Sr$_{2}$PH [R$\bar{3}$m] by G₀W₀@r2SCAN => minimum direct gap from r²SCAN-based G₀W₀ 2.55 eV, difference between the direct and fundamental band gaps (G0W0 from r2SCAN) 0.10 eV
KClF$_{2}$ [I4/mcm] by r2SCAN+rVV10 => total magnetic moment per atom 0.00 μ_B/atom
CuF$_{2}$ [Pna2$_{1}$] by r²SCAN => cell volume per atom 11.3 Å³ per atom; vs observed: CuF2 (P21/c): volume 11.57 Å³/atom (diffraction)
Na$_{2}$FeTeO$_{6}$ [C2] by r2SCAN+U => mass per unit volume 4.38 g/cc, decomposition energy ΔE$_{d}$ (compound minus competing phases) 23 meV atom⁻¹
TlVF4 [P4/mbm] by r2SCAN+U => mass per unit volume 5.98 g/cc, decomposition energy ΔE$_{d}$ (compound minus competing phases) 14 meV atom⁻¹
RbNa$_{2}$Au$_{3}$Bi$_{2}$ [R$\bar{3}$m] by HSEsol => heat of formation -0.35 eV/atom
S$_{3}$O$_{3}$F$_{10}$ [P1] by r2SCAN+D4 => computed band-gap energy 4.38 eV
Mo$_{2}$CoB$_{2}$ [P4/mbm] by r²SCAN => heat of formation -0.38 eV/atom
SrMg2Br6 [C2/m] by HSE06+D3 => cell volume per atom 28.6 Å³ per atom
Ca$_{2}$Au$_{2}$ZnAs [Pmc2$_{1}$], spin-restricted by r²SCAN => G 31.8 GPa, Young's modulus E 82.5 GPa
MnCoAs [P$\bar{6}$2m] by r²SCAN => largest atomic magnetic moment 3.67 μ_B, magnetization 1.27 T, magnitude of the spin polarisation of the Fermi-level density of states 5 %, ferromagnetic stabilization energy relative to the lowest competing magnetic order 11 meV per magnetic atom
Ti$_{4}$RuSi$_{3}$ [I4/mcm] by r²SCAN => G 129 GPa, Young's modulus E 312 GPa
Pa$_{3}$RhPt$_{2}$P$_{3}$ [P$\bar{6}$m2] by r²SCAN => cell volume per atom 18.7 Å³ per atom
LiMgMn$_{6}$O$_{8}$ [Fm$\bar{3}$m] by r²SCAN => largest atomic magnetic moment 4.05 μ_B, magnetization 0.69 T, magnitude of the spin polarisation of the Fermi-level density of states 26 %, ferromagnetic stabilization energy relative to the lowest competing magnetic order -57 meV per magnetic atom
FeCoNi$_{2}$Al$_{4}$ [P4/mmm] by r²SCAN => cell volume per atom 11.9 Å³ per atom
AgNiMoF$_{6}$ [R3] by r2SCAN+U => largest atomic magnetic moment 1.77 μ_B, magnetization 0.47 T, ferromagnetic stabilization energy relative to the lowest competing magnetic order 2 meV per magnetic atom
Tl3LuV2O8 [P-3m1] by HSE => computed minimum direct band gap 4.14 eV
VReMn [I4mm] by r²SCAN => largest atomic magnetic moment 3.01 μ_B, magnetization 0.00 T, magnitude of the spin polarisation of the Fermi-level density of states 0.0 %, ferromagnetic stabilization energy relative to the lowest competing magnetic order -116 meV per magnetic atom
CaB$_{2}$O$_{4}$ [C2/c] by HSE => computed band-gap energy 7.17 eV
ilmenite ZnSnO$_{3}$ by r2SCANh => heat of formation -1.73 eV/atom
GeAs$_{2}$Te$_{4}$ [R$\bar{3}$m] by HSE => computed band-gap energy 0.43 eV
Cs$_{3}$UAs$_{2}$ [Ibam] by the learned potential PET-OMATPES, at its own relaxed structure and not DFT's => MLIP-relaxed volume 45.41 Å³ per atom, formation energy from a machine learning potential at its own optimized geometries -0.646 eV/atom, ML-potential decomposition energy (negative if stable, all structures relaxed with the same potential) 16 meV atom⁻¹
BaBiScHfO$_{6}$ [F$\bar{4}$3m] by HSE => computed minimum direct band gap 2.13 eV
LiH [Fm-3m] by GGA-PBEsol => cell volume per atom 7.9 Å³ per atom; vs observed: volume 8.16 Å³/atom (diffraction)
NaAlH4 [P-43m] by GGA-PBE => heat of formation -0.09 eV/atom; vs observed: NaAlH4 (I41/a): formation enthalpy -116 kJ/mol
FeO(OH) [I4/m] by GGA-PBE => mass per unit volume 3.52 g/cc, decomposition energy ΔE$_{d}$ (compound minus competing phases) 71 meV atom⁻¹, cohesive energy 4.48 eV/atom; vs observed: density 3.555 g/cm³ (akaganeite (β), calculated from X-ray cell)
K2CuFeF6 [I4/mmm] by r²SCAN => total magnetic moment per atom 0.00 μ_B/atom
Ba$_{2}$Mn$_{2}$SnP$_{4}$ [P$\bar{4}$m2] by r²SCAN => mass per unit volume 4.82 g/cc, decomposition energy ΔE$_{d}$ (compound minus competing phases) 60 meV atom⁻¹, cohesive energy 3.90 eV/atom
ordered Cs$_{2}$CdBr$_{1.5}$Cl$_{2.5}$ [Pm] by an optimally tuned hybrid with spin-orbit coupling => computed band-gap energy 7.14 eV
KAu2As [I41/amd] by r2SCAN+rVV10 => heat of formation -0.24 eV/atom
NiFeOF$_{3}$ [Amm2] by GGA-PBE => computed minimum direct band gap 1.09 eV
ZnAlF$_{5}$ [Immm] by r²SCAN => cell volume per atom 11.5 Å³ per atom